Computed values

Formula, Symmetry, measured, Theory, Volume [Å³/atom]
gamma-WO₃, -, volume = 13.22 Å³/atom (diffraction), r²SCAN+U, 13.3
Ca₇HgO₈, Fm3̄m, -, r²SCAN, 13.8
Co15Ni2Sn, P4/mmm, -, r²SCAN, 11.3
TiTaMo₄, Cmmm, -, r²SCAN, 16.0
Sr5Nb2O10, C2, -, r²SCAN+rVV10, 14.6
La12OCl34, P-1, -, r²SCAN, 27.4
AcB₃O₆, R3̄c, -, r²SCAN+rVV10, 12.2
La₆Cu₅Sb₈, I4̄, -, GGA-PBEsol, 24.1
Be₈Hf₉Te₈, P3̄m1, -, r²SCAN+rVV10, 20.7
LiBa₄SbTe₃, P3m1, -, optB86b-vdW, 38.8
Sr₁₆Ca₇HfGeW₇O₄₈, P1, -, r²SCANh, 13.8
BaPb8V6O24, P-3m1, -, r²SCAN, 14.6
ZnAl, R3̄m, -, r²SCAN, 15.2
Li₃Nb₂VO₆, Cmcm, -, r²SCAN, 9.1
CdBeSe2, P41212, -, r²SCAN+rVV10, 22.8
Sr₄Al₂Sb₂Se₃, R3̄m, -, r²SCAN, 30.5
Ru₃Zn, Pmma, -, DFT-LDA, 13.0
Zn₂(C₂H₈N₂)(HPO₃)₂, P2₁/c, "volume = 10.21 Å³/atom (298 K, diffraction)", r²SCAN, 10.2
BiSb3Te6, R3m, -, r²SCAN+rVV10, 33.6
NaLi₁₇Cu₉Sn₉, P3m1, -, r²SCAN+rVV10, 15.4
Ti₃TaIr₂O, Fd3̄m, -, r²SCAN, 14.5
Mg₉Zn₃GeSe₁₃, R3, -, r²SCAN, 25.8
RbK2Pt8, P63/mmc, -, r²SCAN, 20.3
Hf₁₆Ti₇IrO₄₇F, Amm2, -, r²SCANh, 11.8
Hf5TaN6, C2/m, -, r²SCAN, 11.4
SiAs₂O₅, Cmc2₁, -, r²SCAN, 16.0
Hf₃V₂N₆, R3̄m, -, GGA-PBEsol, 11.1
Ag₁₆In₁₆PSe₁₅S₁₅At, P1, -, HSEsol, 25.7
Y2NiBi2, R3m, -, HSE06+D3, 24.6
Hf2TaWC4, P63/mmc, -, GGA-PBEsol, 11.3
AgCuAl2S4, I-4, -, r²SCAN+rVV10, 19.5
Zn₂SeS, P4̄m2, -, HSE, 21.5